DFT results

CoPdAg₂In [P3m1], (0001)-plane biaxial strain: +0.8% by PBEsol → net moment 0.38 μB per atom
Sc₄HfTaCo₆ [I4/mmm] by r²SCAN+rVV10 → net moment 0.28 μB per atom
AgFeS2 [I-4] by HISS → net moment 0.00 μB per atom
L21 MnPd₂In, (001)-plane biaxial strain: +0.75% by LDA → net moment 0.99 μB per atom
Mn₂CoAl [F-43m], [110], [001] shear strain component = +1.5% by PBEsol (remark: doubtful) → net moment 0.50 μB per atom [experiment: unstrained Mn2CoAl (F-43m): saturation moment per atom 0.4825 μB (polycrystal, spontaneous magnetisation from isotherms at 2 K up to 10 T)]
CoNi3Fe2 [P2/m] by optB88-vdW → net moment 1.43 μB per atom
MnAu₄ [C2/m] by PBEsol (remark: not the ground state) → net moment 0.00 μB per atom [experiment: MnAu4 (Ni4Mo type, I4/m): saturation moment per atom 0.83 μB (0 K, ordered state)]
LiFeO₃ [R-3] by LDA+U → net moment 0.00 μB per atom
YFe₂GeSi [I4mm], +1.5% biaxial strain parallel to (001), zero out-of-plane strain by r2SCAN (remark: doubtful: it relaxed to a cell whose proportions differ from the given one's by over 8%) → net moment 1.03 μB per atom
Cu2Sb-type MnAlGe by PBEsol → net moment 0.58 μB per atom [experiment: saturation moment per atom 0.567 μB (Cu2Sb type)]
TaVIr₂O₈ [Immm], (001)-plane biaxial strain: -0.5% by PBEsol → net moment 0.07 μB per atom
Ca₄Pt₂FeNiN₂ [I4/mmm], (001)-plane biaxial strain: +0.8% by r²SCAN+rVV10 → net moment 0.20 μB per atom
Ru₂Ag [P-6m2] by LDA → net moment 0.00 μB per atom
NaRuF₆ [R-3] by PBEsol (remark: doubtful: it relaxed to a cell whose proportions differ from the given one's by over 8%) → net moment 0.38 μB per atom
CrRh₂Sn [I4/mmm], +2% uniaxial deformation along [110], cell otherwise fixed by PBEsol → net moment 0.00 μB per atom
α-Sr₂VO₄ [I4/mmm], (001)-plane biaxial strain: +3% by rMS-RPBEl → net moment 0.14 μB per atom
RhCo₄ [I4/m] by BLYP → net moment 1.53 μB per atom
Co₃Al [Fm-3m] by HSE06 → net moment 1.34 μB per atom
CoPt₇Ge₂ [Cm] by PBEsol → net moment 0.20 μB per atom
MnGaGe [P4/nmm], +0.75% shear strain between [110] and [001] by PBEsol → net moment 0.57 μB per atom [experiment: unstrained MnGaGe (Cu2Sb type, P4/nmm): saturation moment per atom 0.553 μB]
MgTaCo₂ [P4/mmm] by PBEsol → net moment 0.16 μB per atom
YCoF₆ [R-3], lattice fixed to that of InCoF₆ by HLE17 → net moment 0.50 μB per atom
ZrVI₆ [P-31m] by LDA (remark: not the ground state) → net moment 0.34 μB per atom
TaMnIr₂ [I-4m2] by HSE06 (remark: not the ground state) → net moment 1.04 μB per atom